Calculated properties

I6RbTa (R-3)
functional: r2SCAN+rVV10
V/N: 40 Å³/atom

As3Ni12Si (P4/mmm)
functional: DFT-r2SCAN
enthalpy of formation: -0.2 eV/atom

BaPbSi2O6 (P21)
functional: DFT-r2SCAN
V/N: 16 Å³/atom
observed: BaPbSi2O6 (Cmcm): volume = 15.51 Å³/atom (296 K, diffraction)

GaNSc3 (Pm-3m)
functional: DFT-PBEsol
G-modulus: 94 GPa
elastic modulus: 223 GPa

CdGa2S2Se2 (C2)
functional: G0W0 with spin-orbit coupling
calculated electronic band gap: 3.1 eV
observed: CdGa2S2Se2 (phase not stated): band gap = 2.67 eV (300 K, direct, absorption)

PbPt5Si (P4/mmm)
functional: DFT-r2SCAN
G-modulus: 59 GPa
elastic modulus: 162 GPa

AsGa3O7 (R3m), (02-21) facet
functional: DFT-r2SCAN
remark: may be polar
surface energy per unit area: 1.3 J m-2

GeHfS3 (Pnma)
functional: DFT-HSE06
calculated E_g^dir: 1.71 eV
calculated band gap with SOC: 1.69 eV